tetragonal K₂ZnGeO₄ [I4̄] by r²SCAN -> calculated band gap 3.54 eV
trigonal Th₂N₂S [P3̄m1] by HSE -> calculated band gap 2.40 eV
trigonal ordered K₀.₅Li₁.₅O [P3̄m1] by r²SCAN+rVV10 -> calculated band gap 4.33 eV
rhombohedral Ti₂CP₂ [R3̄m] by r²SCAN -> calculated band gap 0.00 eV
magnetoplumbite-type CaAl₁₂O₁₉ by DD-r²SCANH -> calculated band gap 8.33 eV
trigonal BaCd₂P₂ [P3̄m1] by HSE -> calculated band gap 1.54 eV [experiment: band gap 1.51 eV (extrapolated with Varshni's formula, for 0 K, by photoluminescence)]
CdAu2I4 [I41/a] by HSE -> calculated band gap 2.75 eV
monoclinic CdZnP₂O₇ [C2] by evGW0 -> calculated band gap 6.87 eV